Simulation summary

Within PBEsol, the (10-10) facet of AgLiCl2 [R-3m] (film 8.6 angstroms in thickness) is found to have an ionization potential (IP) of 5.82 eV.
Within PBE, the (110) facet of CdGeP2 chalcopyrite (film 8.1 angstroms in thickness) is found to have an ionization potential (IP) of 5.31 eV.
NiHI [P63/mmc] was studied in vdW-DF, where its average volume per atom equals 19.6 Å3/atom.
A two-dimensional structure of ordered W0.5Mo0.5S2 [Cm] (2 layers thick) was studied in PBE+D3(BJ) (remark: doubtful), where its electron affinity (EA) equals 3.99 eV.
Within MACE-MPA-0+D3(BJ) (machine-learned potential), MoSSe [P63mc] is found to have an average volume per atom of 18.8 Å3/atom.
Within LDA, β-Si3N4 [P63/m] is found to have a calculated widest band gap in the vicinity of the Fermi level of 4.007 eV and a calculated gap between the highest occupied and lowest unoccupied levels of 4.007 eV. In the lab, Si3N4 (amorphous) shows a band gap of 5.0 eV (298 K).
Within PBE, the (001) facet of B20 MnSi (film 6.8 angstroms in thickness) is found to have a D(E) averaged from about 0.2 eV below to about 0.2 eV above E_F of 0.596 states/eV per atom, a near-E_F spin polarization of -34.74 % and a largest atomic spin magnetic moment of 2.797 μB.
In6Sb3PAs2 [P3m1] was studied in LDA (remark: doubtful: the cell and its end members may not have kept one structure), where its mixing energy relative to In3P2As and In3Sb2As in the P3m1 structure equals 18.07 meV atom⁻¹.
A neutral Ga vacancy (site 3 of 3) in Ga7P4As3 [R3] (42-atom cell) was studied in PBEsol, where its average outward breathing displacement of the defect's nearest neighbours equals -0.209 angstrom and its largest displacement of a host atom equals 0.215 angstrom.
Within PBEsol, substitutional tungsten on the vanadium site (W_{V}) in ZrVF6 [I4/mmm] (substituted fraction x = 1/4) is found to have a length of lattice vector a of 5.745 angstrom, a lattice parameter c of 8.117 angstrom, an average distance from the dopant site to its 6 nearest neighbors of 2.039 angstrom and a relative change in volume per atom of 1.706 %.
Within LDA, the (010) facet of BAlN2 [Pmn21] (film 20.2 angstroms in thickness) (remark: doubtful: the gap is so narrow that the bands may be crossed or inverted) is found to have a calculated minimum direct energy gap of 0.279 eV.
Within PBE, the (001) facet of FeCo2Se4 [C2/m] (film 10.7 angstroms in thickness) is found to have a work function Φ of 4.91 eV.
Within MACE-MPA-0+D3(BJ) (machine-learned potential), Ga5AlAs6 [C222] is found to have a bulk elastic modulus of 76 GPa.
Within MS2, a neutral W vacancy in WGeSi [I4mm] (27-atom cell) is found to have a D(E) averaged from about 0.4 eV below to about 0.4 eV above E_F of 0.188 states/eV per atom.
Within HSE06, the neutral thallium self-interstitial (Tl_{i}) in TlI [I4/mmm] ((001)-oriented, in-plane biaxial strain of +1%, supercell size 32 atoms) is found to have a calculated widest band gap in the vicinity of the Fermi level of 2.412 eV, a calculated gap between the highest occupied and lowest unoccupied levels of 0.000 eV and a largest atomic spin magnetic moment of 0.091 μB. Experiment gives undoped TlI (Cmcm) a band gap of 2.87 eV (single crystal, 2 K, polarised reflectance).
Within PBE, a neutral sulfur-on-tin antisite (SSn) in a sheet of SnS2 (supercell of 36 atoms) is found to have an ionization potential (IP) of 6.93 eV.
Within PBE, the (100) facet of ordered Ge0.8Si0.2 [C2/m] (17.1-Å-thick slab passivated with hydrogen) (remark: doubtful: it includes the strain energy of another functional's geometry) is found to have an excess energy per unit surface area vs. the bulk and free H2 molecules of 0.429 J m⁻².
The (010) facet of ordered In0.75Al0.25As [Cm] (film 10.5 angstroms in thickness) was studied in LDA, where its ionization potential (IP) equals 5.17 eV.
Within PBEsol, zinc blende Si0.5Ge0.5 is found to have a Hill shear modulus of 57.17 GPa, a VRH Young's modulus of 138.8 GPa, an elastic modulus C11 of 137.8 GPa, an elastic modulus C12 of 52.43 GPa and an elastic modulus C44 of 69.50 GPa.
Within SevenNet-l3i5 (machine-learned potential), substitutional carbon on the nitrogen site (CN) in TaN [P-3m1] (doped at 1 in 18, biaxially strained by -1.5% in the (0001) plane) is found to have a ΔE_sub of 1.87 eV.
Within PET-OMat-S (machine-learned potential), the (001) facet of Zr3VO8 [Immm] (film 3.4 angstroms in thickness) is found to have a surface formation energy of 1.56 J m⁻².
Within r2SCAN, neutral lithium at an interstitial site (Li_{i}) in MgO [R-3m] ((111)-oriented, in-plane biaxial strain of -2.4%, supercell size 32 atoms) (remark: doubtful) is found to have a total spin moment per cell of 0.341 μB and a largest atomic spin magnetic moment of 0.007 μB.
ordered Ba0.75Sr0.25ZrO3 [Im-3m] was studied in PBE (remark: doubtful), where its directional harmonic mean hole mass ⟨1/m_h*⟩⁻¹ equals 1.285 m_0.
Within PBE+D3(BJ), InAl3Ga2N6 [Cm] (remark: doubtful: it includes the strain energy of another functional's geometry) is found to have a mixing energy relative to InGa5N6 and InAl5N6 in the Cm structure of 3.369 meV atom⁻¹.
CsCl-type CaCd was studied in RPBE, where its D(E) averaged from about 0.2 eV below to about 0.2 eV above E_F equals 0.624 states/eV per atom.
A neutral tellurium-on-selenium antisite (TeSe) (site 1 of 4) in ordered MoS0.75SeTe0.25 [Pm] (pure-element reservoirs, 24-atom supercell) was studied in LDA (remark: doubtful: it includes the strain energy of another functional's geometry), where its formation energy E_f equals 0.88 eV.
ordered Cd0.25Mg0.5Zn0.25Te [Pm] was studied in rev-vdW-DF2, where its directional harmonic mean hole mass ⟨1/m_h*⟩⁻¹ equals 0.358 m_0.
Within RPBE+D3, the (11-20) surface of wurtzite GaP [P63mc] (7.7 Å film) (remark: doubtful: it includes the strain energy of another functional's geometry) is found to have a surface formation energy of 0.87 J m⁻². When GaP (F-43m) is measured, the surface energy is 2.6 J/m² (single crystal, (100) face, indentation bend fracture).
GaAlSb2 [P3m1] was studied in PBEsol, where its length of lattice vector a equals 4.341 angstrom and its lattice parameter c equals 21.21 angstrom.
rock-salt PbTe [Fm-3m] was studied in PBE, where its maximum phonon frequency at Γ (simulation cell) equals 72.01 cm^-1.
Within rVV10, Cr substituting for W (site 2 of 2) in W2Mo2S3Se5 [P3m1] (25% Cr) (remark: doubtful) is found to have a length of lattice vector a of 3.288 angstrom, a lattice parameter c of 25.67 angstrom, an average distance from the dopant site to its 6 nearest neighbors of 2.421 angstrom and a relative change in volume per atom of -1.063 %.
Within HSEsol, the (010) surface of Na2Ag3Cl5 [C2/m] (7.9 Å film) is found to have an ionization potential (IP) of 6.24 eV.